Simulation summary

rhombohedral germanium monoselenide, H interstitial (H_i) by the study of a defect (r²SCAN+rVV10, against HSE06's band edges) -> mid-gap defect formation energy in the most favourable chemical-potential limit 1.58 eV
copper iron sulfide (P-4m2) by DFT (r2SCAN) -> shear modulus 27 GPa, Young's modulus of elasticity 73 GPa [observed: CuFeS2 (tetragonal chalcopyrite, I-42d): shear modulus 26.94 GPa (ceramic, 300 K, derived from ultrasonic sound velocities), Young's modulus 69.9 GPa (ceramic, 300 K, derived from ultrasonic sound velocities)]
Rh2AlY2F15 (R-3c) by DFT (r2SCAN) -> average volume per atom 13.5 Å³/atom
vacancy-ordered double perovskite cesium hexachlorotellurate (Fm-3m) by derived from HSE06, and from the study of self-trapping (r²SCAN, with the carrier's self-interaction removed) -> calculated band gap minus the self-trapped hole level depth 2.02 eV
Si19C20 (P31m) by DFT (r2SCAN) -> average volume per atom 10.2 Å³/atom
Ni3V (Cmcm) by DFT (r2SCAN) -> total magnetic moment per atom 0.00 μ_B/atom
LaSiO2N (C2/c) by DFT (r2SCAN) -> D_calc 4.80 g/cm^3, decomposition energy (negative if stable) -40 meV atom⁻¹, cohesive energy Ec 6.69 eV per atom
Al2Cu2Sr3O5Se2 (I4/mmm) by DFT (r2SCAN) -> total magnetic moment per atom 0.00 μ_B/atom
HfRaTe3 (Cmcm) by r²SCAN+rVV10 -> average volume per atom 34.5 Å³/atom
Zn4Co4Nb (I4/mmm) by DFT (r2SCAN) -> bulk modulus 142 GPa
Sn3MnO8 (Cmmm) by r²SCAN+rVV10 -> formation enthalpy -1.95 eV per atom
LuHfN2 (I41/amd) by DFT (r2SCAN) -> shear modulus 179 GPa, Young's modulus of elasticity 429 GPa
FeBaO2 (P4_2/mmc) by r²SCAN+U -> shear modulus 48 GPa, Young's modulus of elasticity 125 GPa
Mo5WY6O18 (P2_1) by r²SCAN+U -> bulk modulus 186 GPa
IrTi3O8 (P-42_1m) by r²SCAN+U -> formation enthalpy -2.68 eV per atom
Ti2Os4AlSb (P4/mmm), (111) surface by DFT (r2SCAN) -> workfunction 4.17 eV